Relaxed structures from a DFT study of interstitial Cl in C (Fd-3m)

They can include metastable forms and reference structures, such as a clean host or a free molecule. Learned potentials proposed many of the starting structures, and made any amorphous part.

A periodic cell (C128Cl, charge -1), relaxed in r2SCAN with forces of up to 1.07 eV/Å left:
129
Lattice="7.1195 -7.1195 0 7.1195 0 7.1195 0 -7.1195 7.1195" pbc="T T T"
C 3.115 -2.223 1.345
C 1.338 -0.446 1.344
C 6.68 -5.785 1.352
C 4.896 -4.001 1.352
C 7.565 -8.458 2.234
C 5.785 -6.676 2.236
C 4.002 -4.894 2.237
C 2.221 -3.114 2.234
C 6.676 -7.567 3.123
C 4.895 -5.785 3.123
C 8.458 -5.794 3.123
C 3.114 -4.004 3.124
C 6.677 -4.003 3.125
C 1.336 -2.226 3.131
C 4.886 -2.222 3.122
C 3.075 -0.485 3.138
C 7.596 -10.202 4.008
C 5.79 -8.455 4.014
C 9.311 -8.486 4.01
C 4.002 -6.677 4.01
C 7.563 -6.682 4.014
C 2.224 -4.888 4.014
C 5.785 -4.894 4.01
C 3.996 -3.116 4.014
C 10.861 -6.935 4.239
C 6.69 -9.326 4.917
C 4.896 -7.568 4.895
C 8.435 -7.58 4.918
C 3.113 -5.784 4.895
C 6.678 -5.786 4.896
C 1.355 -3.991 4.918
C 4.894 -4.003 4.896
C 8.466 -4.013 4.896
C 3.101 -2.246 4.918
C 6.668 -2.215 4.896
C 10.125 -5.869 4.997
C 4.811 -0.558 4.997
C 9.344 -10.236 5.796
C 4.006 -8.461 5.784
C 7.56 -8.453 5.796
C 2.219 -6.673 5.785
C 5.785 -6.677 5.779
C 4.001 -4.894 5.779
C 7.569 -4.897 5.785
C 5.782 -3.11 5.785
C 7.627 -11.996 5.858
C 5.803 -10.172 5.857
C 11.107 -8.518 5.855
C 9.282 -6.693 5.854
C 6.696 -11.104 6.722
C 4.904 -9.33 6.697
C 8.454 -9.344 6.696
C 3.11 -7.571 6.657
C 6.678 -7.567 6.673
C 10.215 -7.585 6.72
C 1.351 -5.777 6.697
C 4.896 -5.785 6.654
C 8.441 -5.793 6.696
C 12.015 -5.785 6.711
C 3.113 -4.002 6.673
C 6.68 -4 6.658
C 10.236 -4.006 6.696
C 4.887 -2.24 6.697
C 8.455 -2.226 6.677
C 6.676 -0.446 6.696
C 9.326 -12.02 7.55
C 11.128 -10.217 7.547
C 5.777 -8.472 7.548
C 3.991 -6.687 7.525
C 7.582 -6.67 7.546
C 5.794 -4.884 7.524
C 7.569 -13.794 7.58
C 5.79 -12.009 7.591
C 4.004 -10.23 7.58
C 7.571 -10.226 7.601
C 2.224 -8.455 7.566
C 9.335 -8.462 7.599
C 12.902 -8.461 7.579
C 11.117 -6.681 7.59
C 9.338 -4.897 7.579
C 7.563 -3.116 7.567
C 4.905 -7.607 8.387
C 3.072 -5.774 8.387
C 6.719 -5.799 8.386
C 4.88 -3.961 8.386
C 8.461 -11.128 8.471
C 10.238 -9.35 8.47
C 6.672 -9.337 8.472
C 8.448 -7.562 8.471
C 12.015 -7.57 8.471
C 10.231 -5.785 8.471
C 8.452 -4.006 8.465
C 6.674 -2.229 8.464
C 11.08 -11.972 9.144
C 5.825 -6.716 9.144
C 9.347 -13.791 9.349
C 12.896 -10.241 9.348
C 4.007 -8.45 9.349
C 7.557 -4.901 9.349
C 7.567 -12.016 9.36
C 5.782 -10.231 9.36
C 9.356 -10.247 9.365
C 11.124 -8.459 9.359
C 7.55 -8.442 9.367
C 9.338 -6.673 9.359
C 4.909 -5.771 9.608
C 10.278 -11.168 10.229
C 8.455 -9.345 10.245
C 12.023 -9.348 10.242
C 10.232 -7.567 10.244
C 6.631 -7.521 10.23
C 8.451 -5.777 10.242
C 6.713 -3.967 10.259
Cl 12.019 -12.904 11.052
C 9.353 -12.054 11.138
C 7.565 -10.233 11.133
C 11.162 -10.246 11.138
C 9.341 -8.457 11.133
C 5.743 -8.446 11.138
C 7.553 -6.635 11.139
C 13.169 -11.747 11.372
C 10.242 -9.357 12.016
C 8.444 -7.558 12.016
C 12.096 -11.016 12.119
C 6.787 -5.703 12.12
C 12.897 -13.789 12.948
C 11.13 -12.022 12.947
C 9.35 -10.242 12.911
C 7.557 -8.449 12.911

A periodic cell (C128Cl, net moment 1 μB), relaxed in r2SCAN with forces of up to 0.86 eV/Å left:
129
Lattice="7.1195 -7.1195 0 7.1195 0 7.1195 0 -7.1195 7.1195" pbc="T T T"
Cl 6.735 -6.73 0.402
C 3.138 -2.236 1.329
C 4.845 -3.95 1.351
C 1.543 -0.479 1.39
C 6.492 -5.528 1.59
C 7.576 -8.415 2.188
C 3.975 -4.878 2.24
C 2.22 -3.109 2.22
C 5.71 -6.604 2.325
C 6.676 -7.529 3.107
C 8.471 -5.782 3.121
C 3.096 -3.998 3.12
C 6.685 -3.969 3.149
C 1.329 -2.215 3.104
C 4.896 -2.226 3.109
C 3.145 -0.441 3.132
C 4.845 -5.767 3.169
C 7.563 -10.234 4.004
C 9.34 -8.452 3.998
C 5.795 -8.448 3.995
C 3.995 -6.668 4.017
C 7.571 -6.665 4.004
C 2.219 -4.898 4.01
C 5.777 -4.882 4.021
C 3.996 -3.117 4.002
C 4.833 -0.466 4.826
C 6.68 -9.344 4.893
C 4.909 -7.561 4.889
C 8.454 -7.563 4.891
C 3.137 -5.789 4.883
C 6.68 -5.778 4.895
C 10.234 -5.786 4.891
C 1.328 -4.014 4.904
C 4.896 -4.01 4.893
C 8.461 -4.002 4.894
C 6.68 -2.26 4.858
C 3.094 -2.234 4.884
C 7.575 -12.05 5.824
C 5.795 -10.242 5.79
C 9.339 -10.24 5.786
C 4.033 -8.46 5.777
C 7.566 -8.455 5.783
C 11.088 -8.474 5.763
C 2.295 -6.673 5.751
C 5.796 -6.673 5.782
C 9.339 -6.675 5.78
C 4.017 -4.893 5.782
C 7.569 -4.893 5.783
C 5.772 -3.138 5.768
C 6.463 -0.723 6.397
C 1.541 -5.726 6.639
C 6.676 -11.131 6.708
C 4.908 -9.348 6.676
C 8.454 -9.347 6.675
C 3.165 -7.576 6.663
C 6.682 -7.565 6.673
C 10.221 -7.571 6.667
C 4.913 -5.782 6.672
C 8.457 -5.783 6.673
C 11.981 -5.789 6.674
C 3.144 -3.987 6.678
C 6.68 -4.007 6.666
C 10.234 -4 6.676
C 4.832 -2.293 6.651
C 8.464 -2.226 6.674
C 12.806 -8.579 7.485
C 9.432 -11.962 7.561
C 5.711 -11.915 7.632
C 3.995 -10.221 7.57
C 7.57 -10.234 7.572
C 11.113 -10.249 7.556
C 2.296 -8.487 7.566
C 5.796 -8.456 7.565
C 9.339 -8.457 7.563
C 4.037 -6.673 7.564
C 7.568 -6.674 7.564
C 11.099 -6.676 7.562
C 1.072 -6.597 7.639
C 5.796 -4.893 7.563
C 9.34 -4.891 7.564
C 7.569 -3.114 7.555
C 11.979 -7.564 8.449
C 6.673 -2.22 8.415
C 8.47 -11.116 8.456
C 6.68 -9.343 8.46
C 10.234 -9.346 8.452
C 4.913 -7.566 8.455
C 8.457 -7.564 8.454
C 3.175 -5.768 8.47
C 6.683 -5.784 8.454
C 10.223 -5.779 8.458
C 4.909 -3.999 8.452
C 8.454 -4.002 8.452
C 9.352 -10.23 9.347
C 12.914 -10.225 9.338
C 4.017 -8.456 9.345
C 7.569 -8.455 9.344
C 11.114 -8.454 9.344
C 5.796 -6.675 9.345
C 9.34 -6.674 9.346
C 7.567 -4.893 9.345
C 9.433 -13.797 9.395
C 7.567 -11.961 9.396
C 11.156 -12.004 9.353
C 5.777 -10.217 9.356
C 10.248 -11.121 10.236
C 8.46 -9.344 10.236
C 12.023 -9.337 10.228
C 6.68 -7.571 10.231
C 10.233 -7.562 10.238
C 4.909 -5.786 10.239
C 8.454 -5.787 10.236
C 6.68 -4.004 10.234
C 11.113 -13.8 11.109
C 9.352 -12.011 11.127
C 12.913 -12.019 11.133
C 7.563 -10.234 11.124
C 11.136 -10.233 11.124
C 5.772 -8.469 11.1
C 9.35 -8.455 11.124
C 7.569 -6.683 11.124
C 12.023 -11.129 12.02
C 10.247 -9.344 12.014
C 8.464 -7.564 12.012
C 6.673 -5.822 12.019
C 12.808 -13.871 12.781
C 7.564 -8.509 12.849
C 11.115 -12.013 12.903
C 9.35 -10.234 12.903

A periodic cell (C128Cl, charge -1), relaxed in r2SCAN with forces of up to 1.01 eV/Å left:
129
Lattice="7.1195 -7.1195 0 7.1195 0 7.1195 0 -7.1195 7.1195" pbc="T T T"
C 6.704 -5.783 1.334
C 3.115 -2.228 1.343
C 1.344 -0.447 1.334
C 4.992 -3.894 1.415
C 7.571 -8.459 2.222
C 5.82 -6.667 2.217
C 2.219 -3.12 2.217
C 4.237 -4.628 2.488
C 6.689 -7.563 3.113
C 8.464 -5.782 3.118
C 6.713 -3.984 3.133
C 1.338 -2.228 3.114
C 4.91 -2.205 3.129
C 3.116 -0.445 3.117
C 4.991 -5.702 3.223
C 3.131 -3.966 3.151
C 7.557 -10.233 4.004
C 9.344 -8.456 4.006
C 5.78 -8.447 3.997
C 7.571 -6.672 4.009
C 4.011 -6.634 3.992
C 2.22 -4.898 3.998
C 4.001 -3.082 4.036
C 5.847 -4.876 4.065
C 6.669 -9.342 4.894
C 4.889 -7.554 4.884
C 8.457 -7.563 4.897
C 3.115 -5.776 4.889
C 6.689 -5.775 4.906
C 10.234 -5.791 4.899
C 1.338 -4.003 4.891
C 4.911 -3.989 4.913
C 8.462 -4.006 4.9
C 3.126 -2.221 4.895
C 6.689 -2.223 4.894
C 4.911 -0.457 4.874
C 7.57 -12.014 5.779
C 5.781 -10.239 5.79
C 9.345 -10.229 5.781
C 4.004 -8.456 5.781
C 7.557 -8.452 5.784
C 11.122 -8.481 5.755
C 2.231 -6.672 5.78
C 5.777 -6.671 5.779
C 9.338 -6.668 5.79
C 4.004 -4.887 5.782
C 7.536 -4.898 5.766
C 5.785 -3.113 5.784
C 10.249 -7.6 6.637
C 12.11 -5.863 6.565
C 8.377 -5.77 6.629
C 6.689 -11.122 6.675
C 4.888 -9.354 6.681
C 8.457 -9.34 6.673
C 3.117 -7.567 6.671
C 6.65 -7.569 6.67
C 1.345 -5.783 6.67
C 4.886 -5.782 6.67
C 3.116 -4.002 6.67
C 6.663 -3.999 6.67
C 10.222 -4.047 6.718
C 4.91 -2.242 6.661
C 8.463 -2.231 6.676
C 6.713 -0.462 6.655
C 11.356 -6.937 7.299
C 12.965 -8.514 7.547
C 9.133 -4.85 7.519
C 7.582 -13.798 7.557
C 5.82 -12.019 7.57
C 9.349 -12.011 7.562
C 4.009 -10.244 7.603
C 7.571 -10.226 7.565
C 11.122 -10.233 7.557
C 2.23 -8.458 7.566
C 5.774 -8.458 7.566
C 9.339 -8.447 7.569
C 4 -6.675 7.562
C 7.514 -6.683 7.553
C 5.77 -4.891 7.561
C 7.537 -3.096 7.568
C 10.235 -9.338 8.445
C 12.109 -7.671 8.374
C 8.377 -3.96 8.439
C 6.689 -2.237 8.445
C 8.464 -11.119 8.452
C 6.689 -9.328 8.462
C 4.887 -7.566 8.455
C 8.378 -7.606 8.466
C 3.116 -5.783 8.455
C 6.643 -5.783 8.454
C 9.595 -5.779 8.456
Cl 11.039 -5.783 8.453
C 4.887 -4.001 8.451
C 9.347 -13.794 9.346
C 7.583 -12.006 9.349
C 11.119 -12.01 9.346
C 9.349 -10.227 9.341
C 12.894 -10.228 9.341
C 7.538 -8.47 9.338
C 11.127 -8.441 9.306
C 5.769 -6.676 9.347
C 5.848 -10.17 9.361
C 4.004 -8.453 9.351
C 9.133 -6.716 9.386
C 7.514 -4.883 9.354
C 10.235 -11.119 10.236
C 8.462 -9.336 10.231
C 12.007 -9.332 10.225
C 6.666 -7.565 10.237
C 10.22 -7.517 10.19
C 4.887 -5.783 10.236
C 6.65 -3.998 10.238
C 8.378 -5.796 10.278
C 11.124 -13.798 11.124
C 9.35 -12.014 11.129
C 12.895 -12.014 11.129
C 7.59 -10.225 11.13
C 11.123 -10.23 11.126
C 5.787 -8.452 11.122
C 9.356 -8.44 11.111
C 7.537 -6.667 11.142
C 12.008 -11.13 12.024
C 10.236 -9.343 12.014
C 8.463 -7.56 12.007
C 6.688 -5.791 12.001
C 12.965 -13.81 12.842
C 11.129 -12.052 12.914
C 9.355 -10.246 12.916
C 7.59 -8.46 12.897
